At the PBEsol0 level, scheelite yttrium niobate shows a calculated largest spacing between adjacent energy levels near the Fermi level of 6.314 eV and a calculated ε(lowest unoccupied) − ε(highest occupied) of 6.314 eV. In the lab, YNbO4 (C2/c) shows a band gap of 4.4 eV (transmittance).
According to r2SCAN, the point defect Sn_Sb (next to 5 In and 1 Sb) in In3AsSb2 in C2/m, No. 12 (site fraction 1/8) has a cell length a of 6.095 Å, a cell parameter along the b axis of 5.944 Å, a c lattice constant of 18.04 Å, an average distance from the dopant site to its 6 nearest neighbors of 3.037 Å and a per-atom volume change ΔV/V_0 of 0.098 %.
At the rVV10 level, the (0001) surface of palladium in R-3m, No. 166 (film thickness 4.5 Å) (remark: doubtful: it includes the strain energy of another functional's geometry) shows an E_surf of 1.5 J/m2. In experiments on Pd (fcc, Fm-3m), the mean surface energy is 2.1 J/m².
According to HSE06, the neutral point defect V_La (next to 1 Ir, 2 Pd and 3 Te) in La4IrPdTe2 in P2/m, No. 10 (32-atom host supercell, chemical potentials taken from the elemental phases) (remark: doubtful: it includes the strain energy of another functional's geometry) has an energy of formation of 3.3 eV.